crystal, space group, case, method, mean atomic volume [A^3/atom], lab value
K5As4, C2, -, r²SCAN+rVV10, 36.3, -
Sc5C2N2, R-3m, no spin, r²SCAN+rVV10, 14.0, -
intermetallic NaSrSc2Zn6, R3m, -, r²SCAN+rVV10, 22.1, -
K7AsTeS, P63mc, -, r²SCAN+rVV10, 38.1, -
CsNa4LiLu8Y2O18, C2/m, -, r²SCAN, 15.3, -
Li2Mo3S4 (lithium molybdenum sulfide), P-1, -, r²SCAN, 16.6, -
Hf3SnO8 (hafnium tin oxide), P2/c, -, r²SCAN, 12.2, -
intermetallic Na2Y7, P-3m1, -, r²SCAN+rVV10, 33.9, -
CsTi3O6 (cesium titanium oxide), C2/m, -, r²SCAN, 14.7, -
Ti16Ge8O47Se, P1, -, HSE, 19.7, -
Rb2SnO2 (rubidium tin oxide), P212121, -, r²SCAN, 24.5, volume 24.10 Å³/atom (diffraction)
Ba12BiV7O30(O2), Cm, -, r²SCAN, 16.1, -
CaAl2ThO6 (calcium aluminum thorium oxide), R32, -, r²SCAN, 10.4, -
Be2BPN4, I-4, -, r²SCAN, 7.2, -
cubic barium zirconate, Pm-3m, -, r²SCAN, 14.9, volume 14.73 Å³/atom (diffraction)
Hf3ZrN4 (hafnium zirconium nitride), P63/mmc, -, r²SCAN, 11.7, -
InAlO3, Pnma, -, r²SCAN, 9.8, -
Ti2BiSb3 (titanium bismuth antimonide), Fmm2, -, r²SCAN, 22.3, -
B5O3N3, P-62m, -, r²SCAN, 9.6, -
NaHg2GaSe4 (sodium mercury gallium selenide), I-4, -, HSE, 28.3, -
NaYTe2 (sodium yttrium telluride), R-3m, -, r²SCAN+rVV10, 31.1, -
Na3MoO4(OH), Pnma, -, HSE, 14.1, -
Ca2PtSi3 (calcium platinum silicide), Fmmm, -, r²SCAN, 20.8, -
intermetallic ZrAu3, Pmmn, -, r²SCAN, 18.3, -